tetragonal Zr2MnIr2NiAl2 [P-4m2]
functional: r²SCAN
N(E) within ~0.4 eV of EF: 0.516 states/eV per atom

monoclinic Sn2Ge3 [C2]
functional: SOGGA
N(E) within ~0.4 eV of EF: 0.065 states/eV per atom

hexagonal CoNi3 [P-6m2]
functional: PBEsol
N(E) within ~0.4 eV of EF: 1.316 states/eV per atom
spin polarization near the Fermi level: -70.03 %
highest spin magnetic moment among all atomic sites: 1.733 μB
experiment: CoNi3 (alloy, Fm-3m): ordered moment = 1.9 μB (for Co, neutron diffuse scattering)

Ni3Bi2Se2 [I213], Te substituting for Se, 1 in 8
functional: HSE06
N(E) within ~0.4 eV of EF: 0.239 states/eV per atom